Computed values

| formula | space group | system | experiment | functional | remark | result |
|---|---|---|---|---|---|---|
| HfS3 | P21/m | sheet, 3 layers | - | PET-OMAD-S+D3(BJ) (machine-learned potential) | - | energy of cleavage 0.62 J/m2 |
| WSeS | No. 187 | vanadium substituting for W (next to 3 S and 3 Se), x_V = 25% | - | PBE+D3(BJ) | doubtful: the moment doesn't fit the electron count, so bands are partly filled on this k-mesh | net magnetic moment of the simulation cell (spin only) 0.840 μ_B; maximum spin magnetic moment on a single atom 0.792 μ_B |
| CoNiSi4 | P4/mmm | (101) surface, 12.4 Å film | - | PW91 | doubtful: it includes the strain energy of another functional's geometry | γ_surf 1.34 J/m2 |
| rock-salt SnSe | Fm-3m | - | volume 27.27 Å³/atom (diffraction) | PET-MAD-S 1.6 (machine-learned potential) | - | mean atomic volume 27.4 Å^3/atom |
| zinc-blende CdTe | F-43m | (110) surface, 9.1 Å film | ionisation energy 5.8 eV ((110) face) | hybrid DFT (HSE06) | - | ionisation energy 5.73 eV |
| FeNiSi2 | No. 4 | - | - | PET-OMat-S (machine-learned potential) | - | mean atomic volume 11.0 Å^3/atom |
| HfZr3O8 | I-42m | - | - | PBE+rVV10L | doubtful: it includes the strain energy of another functional's geometry | ΔE_mix vs. P42/nmc HfO2 and P42/nmc ZrO2 0.485 meV per atom |
| tetradymite-type Sb2SeTe2 | R-3m | I substituting for Te, 1 in 14 | - | PBE+D3(BJ) | doubtful | substitutional energy 0.03 eV |
| stishovite (SiO2) | No. 136 | (110) surface, thickness t = 12.0 Å | bulk SiO2 (P42/mnm): optical gap 8.75 eV (single crystal, 290 K, optical absorption threshold) | DFT-PBE | - | calculated E_g (direct) 3.963 eV |
| ordered LiTa0.5Nb0.5O3 | No. 5 | - | - | DFT-PBEsol | - | theoretical density 5.363 g/cm³; average distance from each atom to its closest neighbor 1.978 Å; lattice parameter a 5.038 Å; b-axis length 9.585 Å; lattice parameter c 5.040 Å; lattice angle β of the conventional cell 102.5 deg |
| Mo3InSe3(0001) slab | No. 176 | thickness t = 6.7 Å | - | DFT (r2SCAN) | doubtful: it includes the strain energy of another functional's geometry | γ_surf 0.96 J/m2 |
| HgSe | - | (110) surface slab, approx. thickness 9 Å, S instead of the outermost Se | - | DFT (r2SCAN) | - | ionisation energy 5.69 eV |
| reidite (ZrSiO4) | I41/a | (001) surface, 5.2 Å film | - | DFT-PBE | - | EA 3.15 eV |
| M'-YTaO4 | No. 13 | - | YTaO4 (C2/c): band gap 5.0 eV (transmittance) | DFT-PBE | - | calculated E_g (direct) 4.438 eV |
| Y3BiSe4 | Pm-3m | - | - | DFT (LDA) | doubtful: it includes the strain energy of another functional's geometry | ΔE_mix vs. Fm-3m BiSe and Fm-3m YSe 95.53 meV per atom |
| Ga2AlN3(11-20) slab | No. 156 | thickness t = 9.5 Å | - | DFT-PBE | - | EA 3.93 eV |
| MgCdZnTe3 | No. 156 | V(Te)^0 center (next to 1 Cd and 3 Zn), pure-element reservoirs, 24-atom supercell | - | DFT (LDA) | - | formation energy E_f 2.90 eV |
| ordered Hf0.5Zr0.5S2 | No. 164 | Se(S) center (next to 3 Hf), 1 out of 16 | - | PET-OMat-S+D3(BJ) (machine-learned potential) | - | substitutional energy 0.56 eV |
| ordered Hf0.5Ti0.5O2 | No. 26 | V(Hf)^0 center, pure-element reservoirs, 24-atom supercell | - | SevenNet-l3i5 (machine-learned potential) | - | formation energy E_f 14.78 eV |
| Ba3SrCo4O12 | Pm | - | - | DFT-PBEsol | - | electronic density of states near the Fermi level (within about 0.4 eV) 0.440 states/eV per atom; spin polarisation near the Fermi level -74.03 %; maximum spin magnetic moment on a single atom 0.770 μ_B |
| ZnSnN2(11-20) slab | No. 187 | thickness t = 3.6 Å | ZnSnN2 (Pna21): work function 4.04 eV (film, (001) face, UPS) | DFT-PBEsol | - | E_vac − E_F 4.53 eV |
| InGa3Al2N6 | No. 156 | In(Ga)^0 center (site 2 of 3), pure-element reservoirs, 36-atom supercell | - | DFT-PBEsol | - | formation energy E_f 1.46 eV |
| SbTaO4 | No. 52 | - | - | MACE-MPA-0 (machine-learned potential) | - | ΔE_f -2.42 eV per atom |
| AuCuSnBi | P3m1 | (11-20) surface, 4.4 Å film | - | DFT-PBE | - | average distance from each atom to its closest neighbor 2.621 Å; film thickness measured between the outermost atomic centers 2.659 Å; closest atom–atom distance 2.588 Å |
| LiAgSe(100) slab | No. 4 | thickness t = 12.3 Å | - | vdW-DF-cx | - | EA 3.57 eV |
| HfZr2N3(10-10) slab | No. 164 | thickness t = 11.1 Å | - | DFT (LDA) | doubtful: it includes the strain energy of another functional's geometry | γ_surf 3.01 J/m2 |
| SnGeSi | No. 156 | - | - | DFT (LDA) | - | electronic density of states near the Fermi level (within about 0.4 eV) 0.092 states/eV per atom |
| BiInI2Br4 | No. 1 | 2D slab, 1 monolayer | - | rVV10 | - | EA 4.70 eV |
| FeNbS4 | No. 187 | - | - | r2SCAN+rVV10 | - | electronic density of states near the Fermi level (within about 0.4 eV) 0.443 states/eV per atom; spin polarisation near the Fermi level -17.05 %; maximum spin magnetic moment on a single atom 2.255 μ_B |
| HfGeO4 | No. 15 | vanadium substituting for Hf, 1 out of 4 | - | DFT-PBE | - | maximum spin magnetic moment on a single atom 0.879 μ_B |
| LiF(110) slab | No. 225 | thickness t = 4.3 Å | LiF (Fm-3m): surface energy 0.34 J/m² (single crystal, solid-vapour) | DFT-PBE | doubtful: it includes the strain energy of another functional's geometry | γ_surf 0.79 J/m2 |
| MoCrC2 | P63/mmc | neutral Mo-on-Cr antisite, 32-atom cell, from the pure elements | - | DFT-PBE | doubtful: it includes the strain energy of another functional's geometry | formation energy E_f 0.19 eV |